{"formula": "CuInO2", "sg": "P4mm", "xc": "DFT (LDA)", "ΔH_f [eV atom⁻¹]": -1.00}
{"formula": "BiCrS2Br2", "sg": "Pmm2", "xc": "DFT-r2SCAN", "net spin moment [μ_B/atom]": 0.50}
{"formula": "ScHfMn4", "sg": "F-43m", "xc": "PET-OMat-S (machine-learned potential)", "remark": "without LO-TO splitting", "top zone-centre optical mode [cm^-1]": 311}
{"formula": "MgV4Ge11", "sg": "P4mm", "xc": "DFT-PBE", "ΔH_f [eV atom⁻¹]": 0.19}
{"formula": "In2SeS", "sg": "P-3m1", "xc": "vdW-DF", "remark": "doubtful: it includes the strain energy of another functional's geometry", "ΔH_f [eV atom⁻¹]": -0.57}
{"formula": "tetragonal HfO2", "case": "-1% biaxial strain in the (110) plane", "xc": "CHGNet 0.3.0+D3(BJ) (machine-learned potential)", "remark": "without LO-TO splitting", "top zone-centre optical mode [cm^-1]": 665, "experiment": "unstrained HfO2 (P21/c): highest zone-centre phonon = 773 cm⁻¹ (Raman scattering)"}
{"formula": "Sr2TiHfO6", "sg": "P4/mmm", "xc": "MACE-MPA-0 (machine-learned potential)", "V/N [Å3/atom]": 13.3}
{"formula": "cubic CsGeBr3", "xc": "GW (G₀W₀@PBE)", "calculated E_g (direct) [eV]": 1.237}